Computed values

crystal, symmetry, case, method, remark, calculated band gap [eV], lab value
CdSiO₃(100) slab, "C2/m, no. 12", film thickness 6.7 Å, DFT-LDA, -, 2.20, "bulk CdSiO3 (P21/c): band gap 5.1 eV (powder, 10 K, synchrotron UV-VUV luminescence excitation edge)"
ReCaSrBaS₆, "I4̄, no. 82", -, r²SCAN, -, 0.00, -
Cu3AlIn2O6, C2/m, -, GGA-PBEsol, -, 0.75, -
wurtzite GaN, P63mc, -, HSE, -, 3.25, band gap 3.42 eV (direct)
GaAl3N4, Pm, -, GW (G₀W₀@PBEsol), -, 4.80, "Al0.75Ga0.25N (alloy, wurtzite, P63mc): band gap 5.25 eV (film, 300 K, deep-UV photoluminescence)"
InCaAs, "R3m, no. 160", -, SCAN, -, 0.00, -
Hf3N4, Fd-3m, -, PBE0@PBE, -, 2.64, "Hf3N4 (cubic (c-Hf3N4), I-43d): band gap 1.8 eV"
InCu3O2, R-3m, "(0001) surface, 6.5 Å film", GGA-PBE, -, 0.94, -
ε-InSe, -, "nanosheet, 2-layer stack", HSE06@PBE, -, 1.62, "InSe (P-6m2): optical gap 1.9 eV (film, 2 layers, 300 K, photoluminescence)"
luzonite Ga₃AlAs₄, -, -, PW91, -, 0.50, "Ga0.75Al0.25As (alloy, F-43m): band gap 1.81 eV (film, 300 K, direct, reflectivity)"
rock-salt BaTe, Fm-3m, "(110) surface, 14.7 Å film", GGA-PBE, -, 1.96, -
TaVC₂(110) slab, "P4/mmm, no. 123", film thickness 8.6 Å, GGA-PBEsol, -, 0.00, -
Ga₃AlSc₄O₁₂, "R3, no. 146", -, GGA-PBEsol, -, 3.97, -
Ga₂RbCsS₄, "C2, no. 5", -, HSE06@PBE, -, 3.94, -
TiNiCu, I4mm, "(110) surface, 10.8 Å film", DFT-LDA, -, 0.00, -
CrMoO6, Pm, -, GW (G₀W₀@PBE), -, 4.06, -
ZnBeO₂, "Cm, no. 8", -, HSE06@PBE, -, 4.45, -
K4Ag2SbAs, Amm2, -, GGA-PBEsol, -, 1.07, -
GeBi₂Te₄, "R3̄m, no. 166", -, HSE, -, 0.88, band gap 0.18 eV
BiAu₂Ag₂K₈Sb₃, "Cm, no. 8", -, HSE06@PBE, -, 1.55, -
Sn₂ZrHfS₈, "Pm, no. 6", "nanosheet, 1-layer", optB88-vdW, -, 1.36, -
pseudobrookite-type Ti₂MgO₅(001) slab, -, film thickness 10.0 Å, GGA-PBE, -, 2.21, bulk Ti2MgO5 (Cmcm): band gap 3.6 eV (298 K)
wurtzite HgS(112̄0) slab, -, film thickness 10.4 Å, GGA-PBEsol, "doubtful: the cells may differ in a second way, such as a distortion that only some of them made, so their differences needn't come from the stated change", 1.10, bulk HgS (P3121): band gap 2.0 eV (red form)
InP, -, "(110) thin film, thickness t ≈ 8 Å", HSE03, -, 1.80, -